Computed values

## LaInS₂ in P6₃/mmc, #194
HSE06 results
calculated minimum direct band gap: 2.40 eV

## Li₄Cu(C₆H₄O₃N)₄(OH)·3H₂O in P1, #1
r2SCAN+D4 results
calculated minimum direct band gap: 1.86 eV

## Mg7Zn8AlOF31 in Cmm2
HSE06 results
calculated minimum direct band gap: 5.50 eV

## Ba2TaP3 in Cmcm
HSE06 results
calculated minimum direct band gap: 0.53 eV

## Hf₂N₂Po in C2/c, #15
HSE06 results
calculated minimum direct band gap: 1.55 eV
calculated band gap including spin-orbit coupling: 1.08 eV

## Lu₂Ni₂O₇ in Fd3̄m, #227
r2SCAN+U results
calculated minimum direct band gap: 0.97 eV

## NaScTe2 in R-3m
HSE06 results
calculated minimum direct band gap: 2.15 eV

## Pb₄Ho₃InO₁₄ in R3̄m, #166
r2SCAN results
remark: 4f levels left out
calculated minimum direct band gap: 1.06 eV

## TiSn₂O₆ in Pbcn, #60
HSE06 results
calculated minimum direct band gap: 4.41 eV
calculated band gap including spin-orbit coupling: 4.41 eV
mass density: 6.28 g/cc
decomposition energy ΔEd (compound minus competing phases): 29 meV/atom

## BaDyAgSe₃ in Cmcm, #63
HSE06 results
remark: 4f levels left out
calculated minimum direct band gap: 2.35 eV
calculated band gap including spin-orbit coupling: 1.97 eV

## Ba₄GeP₄ in P4̄3n, #218
HSE06 results
calculated minimum direct band gap: 1.68 eV
calculated band gap including spin-orbit coupling: 1.65 eV

## Ca₂CdAs₂ in Cmc2₁, #36
HSE06 results
calculated minimum direct band gap: 1.57 eV
experiment: band gap 1.0 eV (UV/vis absorption)

## SiC in R3m
HSE06 results
calculated minimum direct band gap: 4.18 eV
experiment: SiC (cubic, F-43m): smallest direct gap 6.0 eV (300 K)

## Ra3Ga3NbSi2O14 in P321
HSE06 results
calculated minimum direct band gap: 5.18 eV

## Tl₂Si₃O₇ in P4̄2₁m, #113
HSE06 results
calculated minimum direct band gap: 4.32 eV

## KSb(PO₄)₂ in R3̄, #148
HSE06 results
calculated minimum direct band gap: 5.39 eV

## CsLaTh₂O₆ in P6₃/mmc, #194
HSE06 results
calculated minimum direct band gap: 4.48 eV
calculated band gap including spin-orbit coupling: 4.34 eV
mass density: 7.91 g/cc
decomposition energy ΔEd (compound minus competing phases): 58 meV/atom

## Eu₃Al₂Si₃O₁₂ in Ia3̄d, #230
HSE06 results
calculated minimum direct band gap: 1.32 eV

## K₂ZnS₂ in Ibam, #72
HSE06 results
calculated minimum direct band gap: 3.82 eV
experiment: optical gap 3.9 eV (powder, diffuse reflectance)

## NaLiSr8Si2S8 in C2
r2SCANh results
calculated minimum direct band gap: 2.20 eV
calculated band gap including spin-orbit coupling: 1.69 eV
mass density: 3.25 g/cc
decomposition energy ΔEd (compound minus competing phases): 44 meV/atom

## Ba₃Sr₂(O₂)₄F₂ in C2/m, #12
HSE06 results
calculated minimum direct band gap: 4.09 eV
calculated band gap including spin-orbit coupling: 4.08 eV

## K₃Sc₃PoSe₅ in P2₁/m, #11
HSE06 results
calculated minimum direct band gap: 1.15 eV
calculated band gap including spin-orbit coupling: 0.74 eV

## LiSrYbAlSbSe2 in R-3m
HSE06 results
calculated minimum direct band gap: 1.86 eV
calculated band gap including spin-orbit coupling: 1.16 eV

## AlOBr in Pca2₁, #29
HSE06+D3 results
calculated minimum direct band gap: 4.46 eV
calculated band gap including spin-orbit coupling: 4.37 eV
mass density: 3.47 g/cc
decomposition energy ΔEd (compound minus competing phases): 56 meV/atom

## VSb2I2 in R-3m
HSE06 results
calculated minimum direct band gap: 1.91 eV

## MgHfSe3 in R-3
HSE06 results
calculated minimum direct band gap: 2.53 eV

## Sn₃SiO₄(PO₄)₂ in P2₁2₁2₁, #19
HSE06 results
calculated minimum direct band gap: 5.22 eV
calculated band gap including spin-orbit coupling: 5.21 eV

## Si₄Te₅Se₃ in P2₁/c, #14
HSE06 results
calculated minimum direct band gap: 2.23 eV

## CaBe₁₁Se₁₂ in P3̄1m, #162
r2SCANh results
calculated minimum direct band gap: 1.24 eV
mass density: 4.61 g/cc
decomposition energy ΔEd (compound minus competing phases): 588 meV/atom

## Cs4Pr6OsI13 in C2/m
HSE06 results
remark: 4f levels left out
calculated minimum direct band gap: 0.54 eV

## AgZnGaTe₃ in C222₁, #20
HSE06 results
calculated minimum direct band gap: 1.46 eV
calculated band gap including spin-orbit coupling: 1.19 eV

## LaBiW₂O₉ in P2₁/c, #14
HSE06 results
calculated minimum direct band gap: 3.48 eV
calculated band gap including spin-orbit coupling: 3.10 eV